Calculated properties

When half-Heusler ScNiSb (space group No. 216) is calculated with HSE06 with spin-orbit coupling, the HSE06 band gap including spin-orbit coupling is 0.35 eV, the energy separation between the VBM and the split-off band in HSE06 is 0.155 eV, the HSE06 spin splitting at the valence band maximum is 0.000 meV, the CBM spin splitting (HSE06) is 3 meV, the Rashba parameter at the conduction band minimum (HSE06) is 0.17 eV Å and the proportion of conduction band edge spin polarization along one axis, HSE06 hybrid functional is 50 %. In experiments on it, the band gap is 0.38 eV (Arrhenius fit of resistivity).
When Cs2GeI2Br4 (space group P4/mmm) is calculated with HSE06 with spin-orbit coupling, the HSE06 band gap including spin-orbit coupling is 0.65 eV, the HSE06 spin splitting at the valence band maximum is 0.000 meV, the HSE06 valence-band-edge Rashba constant is 0.00 eV Å, the CBM spin splitting (HSE06) is 0.000 meV, the Rashba parameter at the conduction band minimum (HSE06) is 0.00 eV Å and the HSE06 VBM valley splitting is 0.000 meV.
When copper aluminum ditelluride (space group No. 122) is calculated with HSE06 with spin-orbit coupling, the HSE06 band gap including spin-orbit coupling is 2.09 eV, the energy separation between the VBM and the split-off band in HSE06 is 0.691 eV, the HSE06 spin splitting at the valence band maximum is 2 meV, the HSE06 valence-band-edge Rashba constant is 0.14 eV Å, the proportion of spin along one axis at the top of the valence band (HSE06 functional) is 50 % and the overall weight of one spin axis in the VB-edge spin texture with the HSE06 hybrid functional is 50 %. In experiments on it, the band gap is 2.06 eV.
When lanthanum tantalate (space group No. 88) is calculated with HSE06 with spin-orbit coupling, the HSE06 band gap including spin-orbit coupling is 6.35 eV, the HSE06 spin splitting at the valence band maximum is 0.000 meV, the HSE06 valence-band-edge Rashba constant is 0.00 eV Å, the CBM spin splitting (HSE06) is 0.000 meV, the Rashba parameter at the conduction band minimum (HSE06) is 0.00 eV Å and the HSE06 VBM valley splitting is 0.000 meV.